| Crystal | Space group | System | Functional | Remark | Result | lab value |
|---|---|---|---|---|---|---|
| C4H5N3Se | P-1 | at 4.5 GPa | r²SCAN+D3(BJ) | doubtful; without LO-TO splitting | highest zone-center phonon frequency 3255 cm⁻¹ | - |
| anticotunnite Li2O | - | under 16 GPa | DFT-r2SCAN | - | hole mass (harmonic mean over directions) 1.495 m_e | - |
| Sb2InSe4Cl | C2/m | - | r²SCAN0 | - | computed smallest direct gap 2.621 eV | - |
| corundum-type Mg4Ta2O9 | - | +1.5% equibiaxial strain in (0001), other strain components zero | DFT-r2SCAN | - | mean electron effective mass 1.14 electron masses | - |
| orthorhombic Ru2TaVO8 | Imm2 | biaxial ε_∥ = +1.2%, (010) plane | r²SCAN+SOC | - | density of states within about 0.4 eV of the Fermi level 0.430 states/eV per atom | - |
| cubic ZnRh7 | Fm-3m | - | GFN1-xTB (tight binding) | - | shear modulus (Hill average) 82.06 GPa; Young's modulus (Hill average) 212.0 GPa; elastic constant C11 248.4 GPa; elastic constant C12 130.8 GPa; elastic constant C44 102.5 GPa; Poisson's ratio (Hill average) 0.292 | - |
| orthorhombic Ni5Cu3 | Cmmm | - | GAM | - | volume 11.5 Å³ per atom | - |
| hexagonal TaP | P-6m2 | - | DFT-r2SCAN | - | bulk modulus 211 GPa | TaP (I41md): bulk modulus 225 GPa (synchrotron XRD in a diamond anvil cell) |